DFT results

C18H12N4 (P-1) | SevenNet-l3i5+D3(BJ) (machine-learned potential) | volume 10 Å^3/atom [measured: volume 11.19 Å³/atom (295 K, diffraction)]
ZrMnO4 (P21/c) | PET-OMat-S (machine-learned potential) | volume 11 Å^3/atom
Mg3Pt3Zn2 (Immm) | SevenNet-0 (machine-learned potential) | volume 16 Å^3/atom
C7H5P (Pc), at 1.5 GPa | MACE-MPA-0+D3(BJ) (machine-learned potential) | volume 11 Å^3/atom
Sc2Fe7 (C2/m) | PET-OMat-S (machine-learned potential) | volume 13 Å^3/atom
Ca2IrInO6 (C2/m) | MACE-MPA-0 (machine-learned potential) | volume 13 Å^3/atom
HfZrS2Se2 (C2/m) | optB88-vdW | volume 24 Å^3/atom
CrIr3Ru2 (Amm2) | PBEsol | volume 13 Å^3/atom